- NbVBr6 (space group Fm-3m), at 2 GPa: vdW-DF net spin moment 0.25 Bohr magnetons per atom
- MgZnS2 (space group P-4m2), +0.75% isotropic strain within the (001) plane: GW (G₀W₀@HSE06) computed minimum direct band gap 4.574 eV
- C26H16O2 (space group P2_1/c), at a pressure of 0.5 GPa: HSE06+D3 cell length a 17.55 angstrom, unit-cell parameter b 7.329 angstrom, unit-cell parameter c 6.553 angstrom, crystallographic density D_x 1.438 g/cc, average nearest-neighbor distance ⟨d_NN⟩ 1.162 angstrom, shortest H–neighbor distance in the first coordination shell 1.077 angstrom; vs measured: C26H16O2 (P21/c): a = 17.914, b = 7.661, c = 6.658 Å (single crystal, 296 K, single-crystal X-ray diffraction, on the paper's own axes)
- YbPt3B2 (space group P6/mmm): DFT-HSE06 (remark: 4f levels left out) computed E_gap 0.00 eV